Simulation summary

formula, symmetry, system, experiment, theory, remark, V/N [Å³ per atom]
Zr4GaO2S, P-6m2, -, -, DFT (PBEsol), -, 14.9
YSc4AlN6, Pmmm, -, -, DFT (r2SCAN), -, 11.5
Ba2ZrMnO6, Fm-3m, -, -, PET-OMat-S (machine-learned potential), not the ground state, 13.6
Ti4CP2N, P-3m1, -, -, mBEEF, -, 12.2
Co3Ga, I4/mmm, -, -, HSEsol, doubtful: the cell isn't fully relaxed, 11.5
Ba3Rh6ZnCd2, C2/m, -, -, PET-OMat-S (machine-learned potential), -, 25.9
Ag3AuCu2Sn2, Amm2, -, -, DFT (r2SCAN), -, 17.4
α-PbO2-type germanium dioxide, -, -1.5% biaxial strain parallel to (001), unstrained GeO2 (P42/mnm): volume 9.20 Å³/atom (diffraction), LAK, -, 9.1
K2WOCl5, I4mm, -, -, hybrid DFT (HSE06), -, 26.6
barium carbonate, R3m, +0.5% biaxial strain parallel to (0001), unstrained BaCO3 (Pnma): volume 15.19 Å³/atom (diffraction), rev-vdW-DF2, -, 14.6
TaVW4Mo2, P-4m2, -, -, DFT (PBEsol), -, 15.5
Sc3RuAl3Sn2, P-62m, -, -, MACE-MPA-0 (machine-learned potential), -, 19.6
YTiIr2, P4/mmm, -, -, vdW-DF-cx, -, 16.9
Cs2PtF4Cl2, I4/mmm, uniaxial strain ∥ [001]: -1%, -, DFT (PBEsol), -, 22.6
RbSc2F7, Cmmm, -, -, PET-MAD-S 1.6 (machine-learned potential), -, 14.3
orthorhombic calcium hydride, -, -, "volume 12.23 Å³/atom (293 K, diffraction)", SCAN+rVV10, -, 11.7
Bi3S3O2, I4/mmm, +2.4% biaxial strain in the (001) plane, unstrained Bi3S3O2 (I4/mmm): volume 20.31 Å³/atom (diffraction), PET-OMat-S+D3(BJ) (machine-learned potential), -, 21.0
ScPd2Cu, P4/mmm, -, -, BEEF-vdW, -, 15.7
Mg3HfZr2Ir3In3, Imm2, -, -, DFT (r2SCAN), -, 17.9
SrCaPt3Zn, R3m, -, -, WC, -, 18.9
WMoRu5Rh, Amm2, -, -, DFT (r2SCAN), -, 14.0
Rb2SrCdAs2, P-4m2, -, -, DFT-LDA, -, 30.7
BaSrPdAg, Amm2, +1% biaxial strain parallel to (001), -, MS1, -, 32.1
Ta2C, P-31m, -, "Ta2C (P-3m1): volume 13.77 Å³/atom (293 K, diffraction)", DFT (r2SCAN), -, 13.8